Computed values

Compound  Symmetry  System  Method  Remark  Bulk modulus [GPa]  lab value
AlSc<sub>2</sub>YN<sub>4</sub>  P2/m  -  PET-OMAD-S (machine-learned potential)  -  191  -
BaCaMn<sub>2</sub>O<sub>6</sub>  #123  -  PET-OMat-S (machine-learned potential)  not the ground state  119  -
Al<sub>2</sub>CuAgS<sub>4</sub>  I-4  -  PET-MAD-S 1.6 (machine-learned potential)  -  74  -
Sn<sub>2</sub>ZnCdO<sub>6</sub>  R3  -  DFT (PBE)  -  126  -
TiSi<sub>4</sub>C<sub>5</sub>  R3m  -  SevenNet-l3i5 (machine-learned potential)  -  175  -
SnSrAu<sub>2</sub>O<sub>4</sub>  P-3m1  -  MACE-MPA-0 (machine-learned potential)  -  58  -
MoW<sub>2</sub>Si<sub>6</sub>  C2/m  -  MACE-MPA-0 (machine-learned potential)  -  289  -
MoTi<sub>2</sub>Hf<sub>2</sub>N<sub>5</sub>  R3m  -  SevenNet-0 (machine-learned potential)  -  245  -
SnPbSTe  P4/mmm  -  DFT (PBE)  -  44  -
Hf<sub>4</sub>CN<sub>2</sub>  I4/mmm  -  SevenNet-0 (machine-learned potential)  -  208  -
L12 Pd<sub>3</sub>Ti  Pm-3m  keeping the TiZn<sub>3</sub> lattice  DFT (PBE)  -  180  -
1T-SnSe2  P-3m1  -  vdW-DF-cx  -  36  -
Al<sub>2</sub>InSb<sub>3</sub>  P3m1  -  DFT-LDA  -  53  -
Zn2SnGeO6  R3  -  SevenNet-0 (machine-learned potential)  -  183  -
Zn<sub>5</sub>Cd<sub>2</sub>MgSe<sub>8</sub>  P3m1  -  SevenNet-0 (machine-learned potential)  -  51  -
GeSSe  P3m1  -  PBE+D3(BJ)  -  39  -
HfTaSi  Pnma  -  DFT (PBEsol)  -  182  -
InScN<sub>2</sub>  R-3m  -  SevenNet-0 (machine-learned potential)  -  169  -
Sn<sub>3</sub>Ti<sub>2</sub>O<sub>10</sub>  Cmmm  -  DFT (PBE)  -  187  -
L12 Sn<sub>3</sub>La  Pm-3m  -  r2SCAN meta-GGA  -  60  bulk modulus = 51.5 GPa (295 K, from elastic constants of the neutron phonon dispersion)
ThFeSe3  Cmcm  -  SevenNet-l3i5 (machine-learned potential)  -  107  -
TaNb<sub>2</sub>TiC<sub>4</sub>  P2/m  -  MACE-MPA-0 (machine-learned potential)  -  325  -
Ca2F3Cl  R3m  -  SevenNet-0 (machine-learned potential)  -  49  -
NbP  I4<sub>1</sub>md  -  DFT (PBE)  -  188  bulk modulus = 207 GPa (synchrotron XRD in a diamond anvil cell)